Simulation summary

With DFT (r2SCAN), we obtain for NbPb2C2Sn [Imm2] (under 3 GPa) a near-Fermi-level density of states (DOS, window half-width ≈ 0.2 eV) of 0.649 states/eV per atom.

With DFT (PBE), we obtain for CrNiPt2Cd2 [R3m] (remark: not the ground state) a near-Fermi-level density of states (DOS, window half-width ≈ 0.2 eV) of 1.013 states/eV per atom, a spin polarization near the Fermi level of 14.56 % and a largest local spin magnetic moment μ_spin of 3.292 Bohr magnetons.

Calculations on modderite (cobalt arsenide) ((001) in-plane biaxial strain of +3%) with DFT (PBE) yield a near-Fermi-level density of states (DOS, window half-width ≈ 0.2 eV) of 0.672 states/eV per atom, a spin polarization near the Fermi level of 0.29 %, a largest local spin magnetic moment μ_spin of 0.054 Bohr magnetons, a strain energy per atom of 19.16 meV per atom and a mean biaxial stress (tension positive) of 7.317 GPa.

Calculations on a sheet of InSbTe3 (+3% biaxial strain in its plane) with DFT (PBE) (remark: doubtful) yield a near-Fermi-level density of states (DOS, window half-width ≈ 0.2 eV) of 0.092 states/eV per atom.

Calculations on NiAs-type PtSn with LDA (VWN)+SOC yield a near-Fermi-level density of states (DOS, window half-width ≈ 0.2 eV) of 0.382 states/eV per atom and a Fermi velocity averaged over the Fermi surface of 9.191 10⁵ m/s.

Calculations on W2PtNi [Pmmm] ((001) in-plane biaxial strain of +1%) with DFT (PBEsol) yield a near-Fermi-level density of states (DOS, window half-width ≈ 0.2 eV) of 0.794 states/eV per atom, a Fermi velocity averaged over the Fermi surface of 3.578 10⁵ m/s, a strain energy per atom of 5.439 meV per atom and a mean biaxial stress (tension positive) of 6.094 GPa.

In the lab, unstrained NiFe (alloy, Fm-3m) shows an ordered moment of 2.6 μB (for Fe, neutron diffuse scattering). Calculations on L10 NiFe [P4/mmm] (+1% biaxial strain in the (001) plane) with DFT (LDA) yield a near-Fermi-level density of states (DOS, window half-width ≈ 0.2 eV) of 0.684 states/eV per atom, a Fermi velocity averaged over the Fermi surface of 4.105 10⁵ m/s, a spin polarization near the Fermi level of -30.21 % and a largest local spin magnetic moment μ_spin of 2.470 Bohr magnetons.

Calculations on NbSi4C3Ge2 [P3m1] with WC yield a near-Fermi-level density of states (DOS, window half-width ≈ 0.2 eV) of 0.380 states/eV per atom.

With DFT (PBEsol), we obtain for rocksalt lanthanum monosulfide (under 1.5 GPa) a near-Fermi-level density of states (DOS, window half-width ≈ 0.2 eV) of 0.536 states/eV per atom and a Fermi velocity averaged over the Fermi surface of 7.335 10⁵ m/s.

Calculations on KAs2 [Fd-3m] with DFT (PBEsol) (remark: doubtful) yield a near-Fermi-level density of states (DOS, window half-width ≈ 0.2 eV) of 0.776 states/eV per atom.

Calculations on GaScB2N4 [P3m1] (on the lattice of GaAlB2N4) with DFT (PBE) yield a near-Fermi-level density of states (DOS, window half-width ≈ 0.2 eV) of 0.458 states/eV per atom.

With DFT (PBEsol), we obtain for AlAg [C2/m] a near-Fermi-level density of states (DOS, window half-width ≈ 0.2 eV) of 0.369 states/eV per atom and a Fermi velocity averaged over the Fermi surface of 9.435 10⁵ m/s.

With DFT (PBEsol), we obtain for FePtPdNi [Pmmm] (uniaxially strained by +2% along [001], zero transverse strain) a near-Fermi-level density of states (DOS, window half-width ≈ 0.2 eV) of 0.824 states/eV per atom, a Fermi velocity averaged over the Fermi surface of 3.046 10⁵ m/s, a spin polarization near the Fermi level of -58.21 % and a largest local spin magnetic moment μ_spin of 3.300 Bohr magnetons.

With DFT (PBEsol), we obtain for Cs2HgGeCl6 [Amm2] (-0.75% [001] uniaxial strain) a near-Fermi-level density of states (DOS, window half-width ≈ 0.2 eV) of 0.051 states/eV per atom, a strain energy per atom of 0.118 meV per atom and a uniaxial stress (+ tensile, − compressive) of -0.174 GPa.

Calculations on Li3In [Fm-3m] with DFT (PBEsol) yield a near-Fermi-level density of states (DOS, window half-width ≈ 0.2 eV) of 0.392 states/eV per atom, a Fermi velocity averaged over the Fermi surface of 8.546 10⁵ m/s, a Voigt–Reuss–Hill shear modulus of 15.75 GPa, a Hill Young's modulus E_H of 39.43 GPa, an elastic stiffness constant C11 of 34.89 GPa and an elastic stiffness constant C12 of 22.25 GPa.

Experimentally, Mn3AlC (Pm-3m) has an ordered moment of 1.25 μB (perovskite type, for Mn). Calculations on Mn3AlC [Pm-3m] with RPBE yield a near-Fermi-level density of states (DOS, window half-width ≈ 0.2 eV) of 0.741 states/eV per atom, a spin polarization near the Fermi level of -41.93 % and a largest local spin magnetic moment μ_spin of 1.353 Bohr magnetons.